Calculated properties

With HSE06 hybrid DFT, we obtain for InAl5As6 (C2) a computed Eg^dir of 2.159 eV and a harmonic average of the effective mass of holes over crystal directions of 0.240 m_e.

Calculations on rhombohedral TiBaH4(11-20) (R-3m, #166) (5.2-Å-thick slab) with HSE06 hybrid DFT (remark: doubtful) yield a computed Eg^dir of 0.217 eV.

Calculations on monoclinic GaFrS2 (C2/c, #15) with r2SCAN meta-GGA yield a computed Eg^dir of 3.537 eV.

Calculations on orthorhombic ordered ZnS0.6Se0.4(100) (Imm2, #44) (7.7-Å-thick slab) with HSE06 hybrid DFT yield a computed Eg^dir of 3.368 eV.

Calculations on the (100) surface plane of tetragonal TlGaSe2 (thallium gallium selenide) (I4/mcm, #140) (8.0-Å-thick slab) with GW (G0W0@PBE) yield a computed Eg^dir of 2.116 eV.

Calculations on tetragonal UNa4O5(001) (I4/m, #87) (6.9-Å-thick slab) with PBEsol+U yield a computed Eg^dir of 2.643 eV.

Calculations on an ultrathin sheet of monoclinic PtSn2S4Se2 (Cm, #8) (2-layer-thick film) with HISS yield a computed Eg^dir of 2.324 eV and a harmonic average of the effective mass of holes over crystal directions of 0.402 m_e.

With HSE06 hybrid DFT, we obtain for trigonal Zn2MgF6 (P-31m, #162) a computed Eg^dir of 7.371 eV and a harmonic average of the effective mass of holes over crystal directions of 2.010 m_e.

Calculations on cubic potassium germanium fluoride(110) (11.6-Å-thick slab) with HISS yield a computed Eg^dir of 9.716 eV.

Calculations on a (010)-oriented film of Al2GaN3 (film thickness ~14 Å, {110}-oriented with respect to the parent cubic axes) with HSE06 hybrid DFT yield a computed Eg^dir of 3.752 eV.

Calculations on monoclinic ordered Sr0.5Ca0.5O2(010) (C2/m, #12) (4.7-Å-thick slab) with HSE06 hybrid DFT yield a computed Eg^dir of 3.739 eV.

With HSE06 hybrid DFT, we obtain for a sheet of α-SnSe (Pnma) (2 layers) a computed Eg^dir of 1.712 eV. Experimentally, bulk SnSe (orthorhombic (GeS-type, Pnma)) has a smallest direct gap of 1.07 eV (single crystal, 20 K, photoreflectance).

Calculations on monoclinic ordered Sn0.25Ge0.75(100) (C2, #5) (slab thickness 10.4 Å, H-passivated) with HISS yield a computed Eg^dir of 1.749 eV.

With HSE06 hybrid DFT, we obtain for the (100) surface of BeZn3Te4 (I-42m) (6.0 Å film) a computed Eg^dir of 1.373 eV.

Calculations on hexagonal Zn3SeTe2(10-10) (P6_3mc, #186) (7.2-Å-thick slab) with HSE06 hybrid DFT yield a computed Eg^dir of 2.416 eV.

Calculations on the (100) surface of Hg2Zn3S4Se (I-4m2) (3.9 Å film) with HISS+SOC yield a computed Eg^dir of 3.089 eV.